MnCrSiO4 in Pnma, #62
functional: r²SCAN+U
highest magnetic moment on any atom: 4.29 μB
saturation magnetic polarisation Js: 0.15 T
energy change from FM to the most stable non-FM ordering: -26.4 meV per magnetic atom

NbV2Mn6 in I4/mmm, #139
functional: r2SCAN meta-GGA
density ρ: 6.69 g/cc
energy relative to the most stable decomposition products: 27 meV atom⁻¹
cohesive energy of the solid: 4.00 eV/atom
density of states at the Fermi level: 0.52 per eV per atom

BaAuInO4 in I4/mcm, #140
functional: r2SCAN meta-GGA
formation enthalpy: -1.52 eV/atom

CaZn3S4 in P6_3/mmc, #194
functional: r2SCAN meta-GGA
computed electronic band gap: 1.13 eV

KCu2Cl4F in P-1, #2
functional: r2SCAN meta-GGA
highest magnetic moment on any atom: 0.63 μB
saturation magnetic polarisation Js: 0.00 T
energy change from FM to the most stable non-FM ordering: -4 meV per magnetic atom

thallium(III) selenide in R-3m, #166
functional: r²SCAN+rVV10
density ρ: 8.30 g/cc
energy relative to the most stable decomposition products: 116 meV atom⁻¹
cohesive energy of the solid: 2.74 eV/atom
density of states at the Fermi level: 0.21 per eV per atom

Pd13Cu19 in Fm-3m, #225
functional: r2SCAN meta-GGA
formation enthalpy: -0.11 eV/atom

vanadium(V) oxide in Imm2, #44
functional: r2SCAN meta-GGA
V/N: 12.8 Å³/atom
expt.: V2O5 (Pmmn): volume = 12.80 Å³/atom (292 K, diffraction)

YZr3O3N3 in I2_13, #199
functional: r2SCAN meta-GGA
elastic shear modulus: 86 GPa
elastic modulus: 225 GPa

MoCuSi2 in P4/nmm, #129
functional: r2SCAN meta-GGA
formation enthalpy: -0.22 eV/atom

Hg2XeF6 in Cmce
functional: r2SCAN meta-GGA
density ρ: 6.82 g/cc
energy relative to the most stable decomposition products: 62 meV atom⁻¹
cohesive energy of the solid: 1.90 eV/atom

Ti2TaS5 in Aem2, #39
functional: r²SCAN+rVV10
formation enthalpy: -1.51 eV/atom

Ca3SiSe5 in P4_2/mcm, #132
functional: r2SCAN meta-GGA
formation enthalpy: -1.56 eV/atom

Hf9Zn7 in Pm-3m, #221, (100) surface plane
functional: r2SCAN meta-GGA
surface energy per unit area: 1.94 J/m^2

Co7Fe2Si3O16 in R3m, #160
functional: r2SCAN meta-GGA
V/N: 9.8 Å³/atom

Ni3Mo8N12 in C2/m, #12
functional: r2SCAN meta-GGA
remark: the magnetic order is undecided
magnetic moment per atom: 0.08 Bohr magnetons per atom